DFT results

OFR2 gives EuSrTi2O6 [I-42m] (ε_biax = +1.5% in the (001) plane) a net spin moment of 0.69 μ_B/atom.
MGGAC gives FeNi5 [Cmmm] a net spin moment of 1.11 μ_B/atom.
vdW-DF-cx gives Mn2Fe3Zn4 [P-3m1] (12 GPa) a net spin moment of 1.30 μ_B/atom.
LDA+U gives MgNiO2 [Pmmm] a net spin moment of 0.00 μ_B/atom.
HLE17 gives ilmenite nickel titanate a net spin moment of 0.40 μ_B/atom. When it is measured, the saturation moment per atom is 0.446 μB (in a saturating field, 1.5 K, pulsed-field magnetisation).
HSE06 predicts that Ti2NbCu6Al3 [P4/mmm] (ε_biax = -1% in the (001) plane) has a net spin moment of 0.19 μ_B/atom.
optPBE-vdW predicts that MnFeZn4 [Immm] ([100], [001] shear strain component = +3.38%) has a net spin moment of 0.84 μ_B/atom.
HSE06 gives triuranium octoxide [Cmmm] (ε_biax = +1.5% in the (010) plane) a net spin moment of 0.18 μ_B/atom.
r²SCAN gives U3Sb4 [I-43d] (ε_biax = +2.4% in the (111) plane) a net spin moment of 0.92 μ_B/atom. Experimentally, unstrained U3Sb4 (Th3P4 type, I-43d) has a saturation moment per atom of 0.686 μB.
GGA-PBEsol gives Gd3Se2F4 [I4/mmm] a net spin moment of 2.25 μ_B/atom.
HSE06 predicts that TiCrP8 [C2] has a net spin moment of 0.20 μ_B/atom.
SOGGA gives MoMnSe4 [C2/m] (at the lattice parameters of CrMnSe4) a net spin moment of 0.47 μ_B/atom.
LDA gives Pt5Ni [P4/mmm] (opposite spins on successive (001) layers) (remark: doubtful) a net spin moment of 0.00 μ_B/atom.
r²SCAN predicts that Ca2RhO4 [I4/mmm] has a net spin moment of 0.15 μ_B/atom.
optPBE-vdW gives Cr4AgHgSe8 [F-43m] a net spin moment of 0.79 μ_B/atom.
GGA-PBEsol predicts that VPd3 [Pm-3m] (-1% biaxial strain in the (001) plane) has a net spin moment of 0.31 μ_B/atom.
LDA predicts that manganese(III) sulfide [R-3c] (1.5 GPa) has a net spin moment of 0.00 μ_B/atom.
AM05 predicts that MnCo3Al2 [P-3m1] has a net spin moment of 0.68 μ_B/atom.
LDA+U predicts that MgVSe2 [C2/m] has a net spin moment of 0.00 μ_B/atom.
rVV10 gives Fe2Sb3 [R-3c] (ε_biax = +1.5% in the (0001) plane) a net spin moment of 0.27 μ_B/atom.
HSE12 gives Mn6C2O [Cmmm] a net spin moment of 2.35 μ_B/atom.
r²SCAN predicts that Pb2CdV6O18 [R3m] has a net spin moment of 0.00 μ_B/atom.
PBEsol+SOC gives BaLaFeAsO6 [Cm] a net spin moment of 0.40 μ_B/atom.
HSE06 gives EuAgTeF [P4/nmm] (-1.5% uniaxial strain along [110]) a net spin moment of 1.75 μ_B/atom.
HSE12s predicts that Mg5CoS6 [C2/m] has a net spin moment of 0.25 μ_B/atom.
BEEF-vdW predicts that MoCo5 [Cmmm] (ε_biax = +1.5% in the (100) plane) has a net spin moment of 0.88 μ_B/atom.
v2-sregTM gives Co3Si2 [R-3m] (at the lattice parameters of Co3Ge2) a net spin moment of 0.29 μ_B/atom.
GGA-PBEsol predicts that Fe2CoMn3 [P2/m] (ε_biax = -1.5% in the (010) plane) has a net spin moment of 0.00 μ_B/atom.
GGA-PBEsol gives BaReF6 [R-3m] a net spin moment of 0.38 μ_B/atom.
LDA gives Ca2Ru3O8 [C2/m] a net spin moment of 0.07 μ_B/atom.
HSE06 gives TaMnIrRh [I-4m2] (remark: doubtful: it relaxed to a cell whose proportions differ from the given one's by over 8%) a net spin moment of 0.00 μ_B/atom.
GGA-PBEsol predicts that CaLa2RhO6 [R-3] (ε_biax = -2.25% in the (0001) plane) has a net spin moment of 0.10 μ_B/atom.